Calculated properties

In experiments on BaI2 (Pnma), the volume is 42.18 Å³/atom (diffraction). At the r2SCAN+D4 level, orthorhombic BaI2 [Pnma] shows an average volume per atom of 42.5 Å³ per atom. According to PBE, Ba3Ho2P4S16 [Pbcn, No. 60] has a ΔEf of -1.19 eV atom⁻¹. Experiment gives AgCl (Fm-3m) a volume of 21.33 Å³/atom (diffraction). At the r2SCANh level, rock salt silver chloride shows an average volume per atom of 21.4 Å³ per atom. According to LAK, Heusler Rh2MnGe has a ΔEf of -0.61 eV atom⁻¹. According to optB86b-vdW, C15 RbBi2 has a ΔEf of -0.39 eV atom⁻¹. According to PBE+D3, scheelite-type PbWO4 [I41/a] (remark: D3 may have made this false) has an effective isotropic shear modulus μ of 25.1 GPa, a Young's modulus of a randomly oriented polycrystal of 66.4 GPa, an isotropic Poisson's ratio of 0.324, an elastic tensor component C11 of 100 GPa, an elastic tensor component C12 of 58.1 GPa and an elastic tensor component C13 of 43.2 GPa. According to BLYP, benitoite-type BaTiSi3O9 has a ΔEf of -3.04 eV atom⁻¹. At the DD-r2SCANH with spin-orbit coupling level, CsNbB2O6 [Pmn21, No. 31] (with r2SCAN cell and atomic positions) shows a calculated Eg^dir of 6.73 eV. According to B3LYP, Ba3P3O10Cl [Pca21, No. 29] has a ΔEf of -2.91 eV atom⁻¹. As measured, AgGaSe2 (I-42d) has a = 5.973, c = 10.88 Å (diffraction). According to r2SCAN+D4, chalcopyrite silver gallium selenide has a length of lattice vector a of 5.992 Å and a lattice constant c of 10.934 Å. At the SCAN level, tetragonal dimolybdenum nitride shows a spin moment at the Mo site of 0.00 μB. According to vdW-DF3-opt2, tetragonal TlInSe2 [I4/mcm] has a bulk modulus B of 30 GPa. In experiments on Na2In2GeS6 (Cc), the band gap is 3.17 eV (powder, 298 K, UV-vis diffuse reflectance). According to PBE+D3, Na2In2GeS6 [Cc, No. 9] has a calculated band-gap energy of 2.24 eV. At the revPBE+D3 level, BaNd2ZnO5 [I4/mcm, No. 140] shows an ε_inf of 4.79. Experimentally, Ti2SnC (P63/mmc) has a shear modulus of 83.9 GPa, a Young's modulus of 207.4 GPa and a Poisson's ratio of 0.24. At the PBE level, titanium tin carbide MAX phase [P63/mmc, No. 194] shows an effective isotropic shear modulus μ of 92.2 GPa, a Young's modulus of a randomly oriented polycrystal of 226 GPa, an isotropic Poisson's ratio of 0.223, an elastic tensor component C11 of 261 GPa, an elastic tensor component C12 of 82.0 GPa and an elastic tensor component C13 of 69.8 GPa. As measured, SrMoO4 (I41/a) has a volume of 14.55 Å³/atom (diffraction). According to PBE, scheelite-type strontium molybdate has an average volume per atom of 15.2 Å³ per atom. At the rev-vdW-DF2 level, CsOs2O6 [Fd-3m, No. 227] shows an average volume per atom of 14.7 Å³ per atom. At the B3LYP level, thiospinel CuRh2S4 shows a ΔEf of -0.58 eV atom⁻¹. In the lab, Na2Ti2As2O (I4/mmm) shows a = 4.07, c = 15.288 Å (anti-K2NiF4 type). According to SCAN, Na2Ti2As2O [I4/mmm, No. 139] has a length of lattice vector a of 4.053 Å and a lattice constant c of 15.138 Å. In the lab, RbCl (Fm-3m) shows a zone-centre TO phonon of 119 cm⁻¹ (far-infrared spectroscopy). According to PBE, rock-salt RbCl [Fm-3m] has a TO(Γ) frequency of 102 cm-1. At the rVV10 level, 1T-vanadium diselenide shows an elastic tensor component C33 of 46.8 GPa, an elastic tensor component C44 of 13.9 GPa and an elastic tensor component C66 of 42.6 GPa. At the vdW-DF3-opt2 level, reedmergnerite (NaSi3BO8) shows a ΔEf of -2.77 eV atom⁻¹. At the PBE level, LuCo3 [R-3m, No. 166] shows a total magnetic moment per atom of 0.92 μ_B/atom. Experiment gives Nb4AlC3 (P63/mmc) a shear modulus of 127 GPa (413 MAX phase), a Young's modulus of 306 GPa and a Poisson's ratio of 0.2 (413 MAX phase). At the revTPSS level, Nb4AlC3 MAX phase shows an effective isotropic shear modulus μ of 155 GPa, a Young's modulus of a randomly oriented polycrystal of 378 GPa, an isotropic Poisson's ratio of 0.222, an elastic tensor component C11 of 441 GPa, an elastic tensor component C12 of 129 GPa and an elastic tensor component C13 of 137 GPa. According to r2SCAN+rVV10, Mg3Cd [P63/mmc, No. 194] has an average volume per atom of 21.2 Å³ per atom. At the HSE06 level, Re2Al [I4/mmm] shows a ΔEf of -0.34 eV atom⁻¹. As measured, BaMoO4 (I41/a) has a static permittivity of 9.84 (microwave dielectric measurement). According to BLYP, tetragonal barium molybdate has a static dielectric constant of 10.6. In experiments on Zr2Ga (I4/mcm), the volume is 20.39 Å³/atom (diffraction). At the rev-vdW-DF2 level, Zr2Ga [I4/mcm, No. 140] shows an average volume per atom of 20.1 Å³ per atom. At the HSE06 level, perovskite YTiO3 [Pnma] (remark: the highest polar mode's) shows a TO(Γ) frequency of 560 cm-1. According to PBE, Na2ZnSn2S6 [Fdd2, No. 43] has a ΔEf of -0.71 eV atom⁻¹. Experimentally, ZrZn2 (Fd-3m) has a saturation moment per atom of 0.04 μB (ground state). At the BLYP level, C15 ZrZn2 shows a total magnetic moment per atom of 0.26 μ_B/atom. According to r²SCAN, spinel mercury chromium selenide has a ΔEf of -0.71 eV atom⁻¹.